DFT results

Compound & Space group & Case & expt. & Functional & Result \\
\hline
Ti2PbBaO6 & P4/mmm & at 15 GPa & - & PET-OMAD-S (machine-learned potential) & min. optical phonon freq. at Γ (imag. as negative) 33.14 cm^-1 \\
GaAl6N7 & R3m & -3% biaxial strain in the (0001) plane & - & DFT (LDA) & harmonic average of the effective mass of holes over crystal directions 0.714 m0 \\
tungsten & Im-3m & - & bulk modulus = 311 GPa (bcc, single crystal, 300 K, adiabatic) & rSCAN & bulk modulus 329 GPa \\
L12 Pd3Ti & - & - & - & DFT (PBEsol) & min. optical phonon freq. at Γ (imag. as negative) 143.5 cm^-1 \\
Heusler Co2MnGe & - & - & - & MACE-MPA-0 (machine-learned potential) & average volume per atom 11.8 Å^3/atom \\
Zn2AsI & P-6m2 & at 0.5 GPa & - & DFT (PBEsol) & min. optical phonon freq. at Γ (imag. as negative) 10.91 cm^-1 \\
elpasolite ScKRb2F6 & - & - & - & WC & calculated min. direct gap 6.613 eV \\
half-Heusler SnPdZr & - & +1.5% biaxial strain in the (111) plane, other dimensions held & - & DFT (PBE) & min. optical phonon freq. at Γ (imag. as negative) 157.4 cm^-1 \\
perovskite barium stannate & - & -1% uniaxial strain along [001] & BaSnO3 (cubic perovskite, Pm-3m): band gap = 2.99 eV (single crystal, 298 K, indirect, melt-grown, undoped, optical absorption) & DFT (r2SCAN) & calculated band gap 1.61 eV \\
L12 Pd3Fe & - & +2.4% biaxial strain in the (110) plane & unstrained Pd3Fe (ordered AuCu3 type, Pm-3m): ordered moment = 2.73 μB (for Fe) & DFT (PBEsol) & DOS within ~0.2 eV of EF 0.935 states/eV per atom; Fermi-surface average of vF 2.904 10⁵ m/s; electron spin polarization in an energy window around EF -47.38 %; largest on-site spin moment 3.273 μ_B; energy difference ΔE with respect to the unstrained lattice 16.75 meV/atom; average in-plane stress (σxx + σyy)/2 (tensile > 0) 7.836 GPa \\
B1 sodium chloride & - & - & - & DFT (LDA) & effective mass of electrons 0.37 m0 \\
MnFeCoNi & Pmm2 & +1.6% uniaxial strain along [100] & - & DFT (PBEsol) & average volume per atom 10.7 Å^3/atom \\